{"compound": "Cu2AlTe2I", "space_group": "I-4m2, no. 119", "system": "gap: HSE06, wavelength: 248, period: 100, width: 30, height: 150", "method": "an index that was given by hand", "remark": "with an index that was given by hand", "wire-grid polarisation extinction ratio for 248 nm light [dB]": 59.7, "optical transmission through the wire-grid polarizer (WGP) at 248 nm [%]": 41, "film n at 248 nm": 2.77, "k_film(248 nm)": 1.63}
{"compound": "NbBeSi", "space_group": "P63/mmc, no. 194", "method": "DFT-r2SCAN", "shear modulus G [GPa]": 127, "elastic modulus [GPa]": 307}
{"compound": "LiBeAs", "space_group": "P4/nmm", "method": "DFT-r2SCAN", "cell volume per atom [A^3/atom]": 14.4, "expt.": "volume 14.57 Å³/atom (diffraction)"}
{"compound": "Mg4Al2Te7", "space_group": "C2, no. 5", "method": "r2SCANh", "calculated band-gap energy [eV]": 3.20}
{"compound": "AgZn2AlO4", "space_group": "I-42m, no. 121", "method": "DFT-r2SCAN", "E_f [eV atom⁻¹]": -1.82}
{"compound": "RbAsOF2", "space_group": "P212121", "method": "DFT-r2SCAN", "bulk modulus B0 [GPa]": 23}
{"compound": "FeTiTaO6", "space_group": "P42nm, no. 102", "method": "r2SCAN+U", "magnetic moment [μB per atom]": 0.00}
{"compound": "Na2PtGe3", "space_group": "P63/mmc, no. 194", "system": "spin-orbit: if heavy", "method": "Eliashberg theory (on r2SCAN's linear response, with PBEsol's spin-orbit correction)", "isotropic Eliashberg Tc [K]": 0.7, "anisotropic Eliashberg Tc with the r2SCAN functional (incl. SOC correction, if any) [K]": 0.8, "electron-phonon coupling constant λ": 0.48, "α²F-weighted log-average phonon energy from r2SCAN, including any correction for SOC [meV]": 11.6, "Sommerfeld coefficient γ (r2SCAN, SOC-corrected where applicable) [mJ/(mol K²)]": 4.84, "clean-limit λL (r2SCAN, SOC-corrected where applicable) [nm]": 61}
{"compound": "Bi2InO6", "space_group": "P42/mnm, no. 136", "method": "DFT-r2SCAN", "spectral width of the transparent region above the lowest plasmon frequency [eV]": 1.18, "width of the hyperbolic energy window [eV]": 0.00, "chroma C*": 11, "CIE 1976 lightness (L*)": 46, "CIE a*": -7, "b*": -9}
{"compound": "K3SbTe3", "space_group": "P213", "system": "temperature: 600, bands: hse06, doping: 21", "method": "Boltzmann transport with scattering in proportion to the density of states (r2SCAN's bands fitted to HSE06's, with spin-orbit coupling)", "Seebeck coefficient at 600 K and an electron concentration of 10²¹ cm⁻³ with a scattering rate proportional to the density of states [μV/K]": -238, "thermoelectric power for 10²¹ holes/cm³ at 600 K assuming a relaxation time inversely proportional to the density of states [μV/K]": 119}
{"compound": "SrO", "space_group": "P63/mmc", "method": "r2SCAN+rVV10", "cell volume per atom [A^3/atom]": 17.0, "expt.": "SrO (Fm-3m): volume 17.19 Å³/atom (298 K, diffraction)"}
{"compound": "SrOs3RhB4", "space_group": "I-4", "system": "(001) surface", "method": "DFT-r2SCAN", "E_surf [J/m²]": 1.95}
{"compound": "BiTh3Te2", "space_group": "P-3m1, no. 164", "method": "r2SCAN+rVV10", "magnetic moment [μB per atom]": 0.00}
{"compound": "AgGaTeS", "space_group": "Pna21", "system": "temperature: 300", "method": "Boltzmann equation in PET-MAD, on a structure that the potential relaxed and DFT didn't", "directionally averaged lattice contribution to the thermal conductivity at 300 K (MLFF + BTE) [W/mK]": 0.82, "lattice contribution to the thermal conductivity at 300 K, maximum over all directions (Boltzmann transport, machine-learnt potential) [W/mK]": 1.00, "LTC in the most thermally resistive direction at 300 K from the phonon Boltzmann equation with MLIP force constants [W/mK]": 0.73, "κph anisotropy ratio (max/min, 300 K, MLFF + BTE)": 1.37, "Tr(κL)/3 of the isotope-pure crystal at 300 K from the phonon Boltzmann equation with an ML interatomic potential [W/mK]": 0.83, "phonon ⟨Γ/ω⟩ at 300 K (MLIP, BTE) [%]": 3.51}
{"compound": "AlC2P", "space_group": "P-4m2, no. 115", "method": "DFT-r2SCAN", "density ρ [g/cm3]": 3.25, "formation energy ΔEcp relative to the most competing phases [meV atom⁻¹]": 341, "E_coh per atom [eV atom⁻¹]": 5.58}
{"compound": "Hf4O5N2", "space_group": "I4cm, no. 108", "method": "DFT-r2SCAN", "density ρ [g/cm3]": 10.64, "formation energy ΔEcp relative to the most competing phases [meV atom⁻¹]": 24, "E_coh per atom [eV atom⁻¹]": 7.66}